First-principles data

trigonal COSn6 [No. 149] by DFT-r2SCAN -> density of electronic states g(E) within roughly 0.2 eV on either side of the Fermi level 0.426 states/eV per atom
rhombohedral HfO4Si [No. 166], +1.5% biaxial strain parallel to (0001) by HSE06@PBE -> computed smallest valence-to-conduction band gap at the same k-point 6.306 eV
trigonal NbS4Ta [No. 164] by PBE+D3(BJ) -> formation enthalpy -1.15 eV/atom
orthorhombic Co2TiV [No. 25] by DFT-PBE -> formation enthalpy -0.22 eV/atom
tetragonal HfN2Zr [No. 123] by PET-OMat-S (machine-learned potential) (remark: without LO-TO splitting) -> highest phonon wavenumber at q = 0 (without LO–TO splitting) 486 1/cm
orthorhombic AlB3N4 [No. 44], P = 1 GPa by DFT-r2SCAN -> computed VBM–CBM gap 2.84 eV
tetragonal MgO4Y2 [No. 139], P = 4 GPa by DFT-r2SCAN -> relative volume change -2.286 %
Suzuki phase Cl8MnNa6 by DFT (LDA) -> largest on-site spin moment 4.577 μ_B
trigonal CdSSe2Zn2 [No. 156], P = 1.5 GPa by HSE06@PBE -> computed VBM–CBM gap 2.31 eV
rhombohedral GeO6SnZn2 [No. 146] by PBEsol+D3(BJ) (remark: doubtful) -> hole conductivity effective mass (directional harmonic mean) 2.566 m₀
monoclinic Ge2PbSi16Sn [No. 6], +1.5% biaxial strain parallel to (001) by DFT-PBE -> longest Ge bond length in the first coordination shell 2.458 Å, out-of-plane strain normal to (001) -0.555 %
orthorhombic Cr2Ge5Nd2Ru [No. 72] by DFT-PBE -> atomic volume 18.6 Å³/atom
orthorhombic GaInNSb [No. 25] by WC -> density of electronic states g(E) within roughly 0.2 eV on either side of the Fermi level 0.293 states/eV per atom, average Fermi velocity 7.385 10⁵ m/s
trigonal AlN2Sc [No. 156] by MACE-MPA-0 (machine-learned potential) -> bulk elastic modulus 162 GPa
alpha-N4Si3 [No. 159] by DFT-PBEsol -> atomic volume 10.5 Å³/atom [experiment: volume 10.49 Å³/atom (diffraction)]
orthorhombic GaLi2 [No. 63], +1% biaxial strain parallel to (010) by DFT-r2SCAN (remark: doubtful) -> unit-cell parameter b 9.277 Å, ⟨dNN⟩ 2.635 Å, min. Li–1NN distance 2.647 Å, out-of-plane strain normal to (010) -0.644 % [experiment: GaLi2 (Cmcm): a = 4.562, b = 9.542, c = 4.364 Å (X-ray diffraction, on the paper's own axes)]
wurtzite SZn [No. 186] by PBEsol+D3(BJ) -> lowest zone-center optical phonon frequency (negative if imaginary) 65.98 1/cm
tetragonal Ba2H6Zn [No. 139] by DFT-r2SCAN -> hole conductivity effective mass (directional harmonic mean) 0.357 m₀
tetragonal rutile O2Sn by PBE0@PBE -> computed smallest valence-to-conduction band gap at the same k-point 3.051 eV [experiment: band gap 3.6 eV (bulk)]
LiTaO3 [R-3c], at 4 GPa by AM05 (remark: doubtful) -> hole conductivity effective mass (directional harmonic mean) 1.610 m₀
orthorhombic O8SiSnZr2 [No. 47] by DFT-HSE06 -> computed smallest valence-to-conduction band gap at the same k-point 3.340 eV
monoclinic Cd3SeTe2 [No. 5], (001) in-plane biaxial strain of +3%, no out-of-plane cell relaxation by PET-OMAD-S (machine-learned potential) -> strain energy per atom 14.94 meV/atom, mean in-plane stress σ∥ (positive = tensile) 2.623 GPa
rock-salt ClNa by GW (G0W0@PBE) -> computed VBM–CBM gap 7.88 eV [experiment: band gap 8.5 eV (rock-salt, approximate)]
tetragonal BrCs2I [No. 123] by DFT-r2SCAN -> atomic volume 54.6 Å³/atom
rhombohedral CSiTi2 [No. 166] by RPBE -> density of electronic states g(E) within roughly 0.2 eV on either side of the Fermi level 0.509 states/eV per atom, average Fermi velocity 3.874 10⁵ m/s
hexagonal MoS4W [No. 187], (0001) in-plane biaxial strain of +2%, no out-of-plane cell relaxation by HSE06@PBE -> computed VBM–CBM gap 1.19 eV [experiment: unstrained MoS4W (alloy, P63/mmc): band gap 1.4 eV (photoluminescence at ambient conditions)]
rhombohedral Co4Fe2InSb [No. 166] by MACE-MPA-0 (machine-learned potential) -> G_VRH 57.56 GPa, Hill Young's modulus EH 156.1 GPa, C11 301.4 GPa, C12 136.4 GPa, C13 105.8 GPa, C33 326.9 GPa
rhombohedral CdTe2Zn [No. 160] by PET-OMat-S (machine-learned potential) -> lowest zone-center optical phonon frequency (negative if imaginary) 32.66 1/cm
CrMoPb2Te6, atomically thin sheet by DFT-PBE -> net spin moment 0.30 μB/atom
Y2CH2 [I-4m2] by DFT-PBEsol -> hole conductivity effective mass (directional harmonic mean) 0.410 m₀
periclase (MgO), +0.8% biaxial strain parallel to (001) by GW (G0W0@PBE) -> computed smallest valence-to-conduction band gap at the same k-point 7.073 eV [experiment: unstrained MgO (Fm-3m): band gap 7.8 eV (direct)]
rhombohedral CaSe2Sn [No. 166] by DFT-PBE -> hole conductivity effective mass (directional harmonic mean) 0.268 m₀